Formula & Symmetry & System & Functional & Mean atomic volume [Å³/atom] & measured \\
\hline
3R-AgGaO2 & - & - & DFT-PBEsol & 12 & AgGaO2 (Pna21): volume = 13.59 Å³/atom (293 K, diffraction) \\
BaPdBi2O6 & #146 & - & DFT-PBEsol & 16 & - \\
Ta3AgAu & I4mm & - & DFT-PBEsol & 17 & - \\
HfSn2S6 & R-3 & at 1 GPa & rVV10 & 23 & - \\
B11 TiAg & P4/nmm & - & DFT (LDA) & 16 & TiAg (P4/mmm): volume = 17.17 Å³/atom (diffraction) \\
Y10PN & #10 & +2% isotropic strain within the (001) plane & DFT-HSE06 & 30 & - \\
Y4N3 & #221 & - & DFT-r2SCAN & 17 & - \\
Al3NPSb & #156 & - & DFT (LDA) & 18 & - \\